DFT results

2H-gallium arsenide, under biaxial strain of -1.5% in the (0001) plane by MS2 -> V/N 22.4 Å^3/atom [experiment: unstrained GaAs (F-43m): volume = 22.59 Å³/atom (diffraction)]
L10 iron palladium by PBEsol -> V/N 13.3 Å^3/atom
ordered W0.5Mo0.5 in Imma, No. 74, under uniaxial strain of +1.2% in the [010] direction by PBEsol -> V/N 15.6 Å^3/atom
Sc3V3Tl2C2 in P-4m2 by PBE -> V/N 16.2 Å^3/atom
KAg3O2 (potassium silver oxide) in P-3m1, No. 164 by MACE-MPA-0 (machine-learned potential) -> V/N 23.5 Å^3/atom
ordered BaZr0.5Hf0.5O3 in Fm-3m, No. 225 by PBEsol -> V/N 14.4 Å^3/atom
Na2PbTiO4 (sodium lead titanium oxide) in I-4m2, No. 119 by PBE -> V/N 13.6 Å^3/atom
TaWMo2Se8 (tantalum tungsten molybdenum selenide) in P3m1, No. 156 by rev-vdW-DF2 -> V/N 20.9 Å^3/atom
WReTe4 in P-6m2, at 6 GPa by r²SCAN+rVV10 -> V/N 23.3 Å^3/atom
intermetallic BaMg2Bi2 in P-3m1, No. 164 by SevenNet-l3i5 (machine-learned potential) -> V/N 35.2 Å^3/atom [experiment: volume = 33.63 Å³/atom (diffraction)]
tetragonal tungsten(VI) oxide in P4/nmm, No. 129, under biaxial strain of -1.6% in the (001) plane by LDA -> V/N 13.4 Å^3/atom [experiment: unstrained WO3 (P4/nmm): volume = 13.83 Å³/atom (diffraction)]
tetragonal diiron arsenide in P4/nmm, No. 129, under biaxial strain of -0.75% in the (001) plane by PET-OMat-S (machine-learned potential) -> V/N 13.2 Å^3/atom [experiment: unstrained Fe2As (P4/nmm): volume = 13.10 Å³/atom (diffraction)]
SbFeO3 in R3m, -1.5% uniaxial strain along [0001] by r2SCAN -> V/N 12.9 Å^3/atom
Na4Br3Cl in Pm-3m, +1% biaxial strain in the (001) plane by MACE-MPA-0 (machine-learned potential) -> V/N 27.0 Å^3/atom
GaBNP in P-6m2, No. 187, under biaxial strain of +0.5% in the (0001) plane by LDA -> V/N 15.2 Å^3/atom
ScHf2TaO8 in I-4, +3% biaxial strain in the (001) plane by PET-OMat-S (machine-learned potential) -> V/N 11.7 Å^3/atom